DFT results

crystal; space group; system; measured; method; volume [A^3/atom]
Zn3In2S6; P3m1; -; volume = 22.29 Å³/atom (diffraction); PBEsol+D4; 21
InAlP2; P-4m2; -0.5% biaxial strain in the (001) plane; -; PBEsol; 23
TiO₂; P6₂22; -; TiO2 (P42/mnm): volume = 10.41 Å³/atom (diffraction); PBEsol; 20
rock-salt HfN; Fm3̄m; at 8 GPa; HfN (Fm-3m) at ambient pressure: volume = 11.53 Å³/atom (diffraction); MS2; 11
HfTi₂MoSi₈; Pm; -; -; PBEsol; 14
Ti₃CoSi₄; Pm; -; -; PBE; 14
TiHf2NbO8; Cmm2; -; -; PET-OMat-S (machine-learned potential); 12
FeBC; P6₃mc; -; -; PET-OMat-S (machine-learned potential); 8
SnSi₂; P3m1; -; -; GFN1-xTB (tight binding); 25
PbClI; F4̄3m; -; -; PBEsol; 34
Sn₃GeSi₃; Cm; -; -; GFN1-xTB (tight binding); 27
TiMo₂ReTe₈; P6̄m2; -; -; LDA; 24
Ta5RuN6; R3; at 6 GPa; -; PET-OMAD-S (machine-learned potential); 13
Al₄P₃N; P4̄3m; -; -; LDA; 17
rock-salt GeSe; Fm-3m; -; GeSe (Pnma): volume = 22.57 Å³/atom (diffraction); PET-OMAD-S (machine-learned potential); 21
B₂NP; Cmm2; at 1.5 GPa; -; PET-OMAD-S+D3(BJ) (machine-learned potential); 12
Hf₂ZrCN₂; C2; +1.2% biaxial strain in the (001) plane; -; PBE; 12
orthorhombic BaF₂; -; -; BaF2 (Fm-3m): volume = 19.86 Å³/atom (diffraction); vdW-DF; 19
AuMn; Pm-3m; -; -; MACE-MPA-0 (machine-learned potential); 17
LaLuIn2O6; R32; -; -; PBEsol; 13
ordered Ca₀.₅Sr₀.₅TiO₃; P4/mmm; -; -; PBEsol; 12
TiSn2S2Se4; P3m1; +2% uniaxial strain along [11-20]; -; CHGNet 0.3.0+D3(BJ) (machine-learned potential); 22
rock-salt GdP; -; -; -; r2SCAN+D3(BJ); 23
Li2AgSb; Cmcm; +0.8% biaxial strain in the (001) plane; unstrained Li2AgSb (F-43m): volume = 17.83 Å³/atom (diffraction); r²SCAN; 21